DFT results

| compound | symmetry | case | functional | remark | result | experiment |
|---|---|---|---|---|---|---|
| NaBrF$_2$ | P6$_3$/mmc, #194 | - | LDA | doubtful | average high-frequency dielectric constant 2.581; mean long-wavelength refractive index 1.607 | - |
| Y$_2$BiSbSe$_6$ | Pm, #6 | - | r²SCAN | doubtful | average high-frequency dielectric constant 10.51; mean long-wavelength refractive index 3.241 | - |
| LiCu$_2$VS$_3$Se | Cm, #8 | - | PBEsol | doubtful | average high-frequency dielectric constant 5.989; mean long-wavelength refractive index 2.447 | - |
| TaNb$_3$Co$_4$Si$_4$ | P$\bar{4}$3m, #215 | - | r²SCAN | - | average high-frequency dielectric constant 19.71; mean long-wavelength refractive index 4.440; n$_e$ − n$_o$ 0.000 | - |
| KICl$_2$ | P6$_3$/mmc, #194 | - | r²SCAN | - | average high-frequency dielectric constant 2.590; mean long-wavelength refractive index 1.609; n$_e$ − n$_o$ 0.472 | - |
| TlGaO$_2$Cl$_2$ | C2/c, #15 | - | r²SCAN+D4 | - | average high-frequency dielectric constant 4.069; mean long-wavelength refractive index 2.017 | - |
| Na$_4$Ca$_4$AsP$_3$ | P$\bar{4}$3m, #215 | - | HLE16 | - | average high-frequency dielectric constant 4.944; mean long-wavelength refractive index 2.223; n$_e$ − n$_o$ 0.000 | - |
| YTlSSe | P$\bar{6}$m2, #187 | -2.4% uniaxial strain along [0001] | N12 | - | average high-frequency dielectric constant 7.470; mean long-wavelength refractive index 2.733; n$_e$ − n$_o$ 0.086 | - |
| MgCdZnSe2S | P1 | - | r²SCAN+D3(BJ) | - | average high-frequency dielectric constant 5.323; mean long-wavelength refractive index 2.307 | - |
| KBe$_2$BO$_3$F$_2$ | R32, #155 | -2.25% biaxial strain in the (10-10) plane, other dimensions held | r²SCAN+D3(BJ) | - | average high-frequency dielectric constant 2.181; mean long-wavelength refractive index 1.477 | unstrained KBe2BO3F2 (R32): refractive index = 1.4044 (at 400 nm, along c) |
| SnB$_2$O$_3$F$_2$ | P31m, #157 | - | r²SCAN | - | average high-frequency dielectric constant 3.322; mean long-wavelength refractive index 1.823; n$_e$ − n$_o$ -0.027 | - |
| Mg₂BeHgZn₂Te₆ | C2, #5 | under +4.5% shear between [100] and [010] | PBEsol | doubtful | average high-frequency dielectric constant 8.344; mean long-wavelength refractive index 2.889 | - |
| SiO$_2$ | Ibam, #72 | - | r²SCAN+D4 | - | average high-frequency dielectric constant 2.343; mean long-wavelength refractive index 1.531 | SiO2 (amorphous): electronic permittivity = 2.25; SiO2 (quartz, P3121): refractive index = 1.544 (optical frequencies) |
| CaLa$_2$ZrO$_6$ | R3, #146 | - | EV93 | - | average high-frequency dielectric constant 4.372; mean long-wavelength refractive index 2.091; n$_e$ − n$_o$ -0.070 | - |
| AlScGe$_2$O$_7$ | C2, #5 | - | r²SCAN+D3(BJ) | - | average high-frequency dielectric constant 3.476; mean long-wavelength refractive index 1.864 | - |
| HfTi$_3$Ru$_2$Pt$_2$Sb$_4$ | C2, #5 | - | PBEsol | doubtful | average high-frequency dielectric constant 19.09; mean long-wavelength refractive index 4.370 | - |
| Sr$_4$SbBiO | I4mm, #107 | - | r²SCAN | doubtful: two programs disagree under PBEsol | average high-frequency dielectric constant 7.594; mean long-wavelength refractive index 2.756 | - |
| InSbO$_4$ | P2$_1$/c, #14 | - | r²SCAN | - | average high-frequency dielectric constant 4.160; mean long-wavelength refractive index 2.040 | - |
| Cs$_2$Na$_2$Mg$_4$As$_3$P | I4mm, #107 | at 8 GPa | PBEsol | doubtful | average high-frequency dielectric constant 7.856; mean long-wavelength refractive index 2.803 | - |
| Rb$_2$NaRhI$_4$Br$_2$ | C2/m, #12 | - | r²SCAN+D3(BJ) | - | average high-frequency dielectric constant 3.961; mean long-wavelength refractive index 1.990 | - |
| AgInCl₄ | I4̄ | - | AK13 | - | average high-frequency dielectric constant 2.544; mean long-wavelength refractive index 1.595; n$_e$ − n$_o$ 0.046 | - |
| LuHOSe | P2$_1$/m, #11 | - | r²SCAN+D3(BJ) | - | average high-frequency dielectric constant 5.125; mean long-wavelength refractive index 2.264 | - |
| Ca$_2$SnTe$_3$ | Immm, #71 | +2% uniaxial strain along [010], other dimensions held | PBEsol | doubtful | average high-frequency dielectric constant 11.97; mean long-wavelength refractive index 3.460 | - |
| LiTiRhPb | F-43m | at 10 GPa | HLE16 | doubtful | average high-frequency dielectric constant 26.98; mean long-wavelength refractive index 5.194 | - |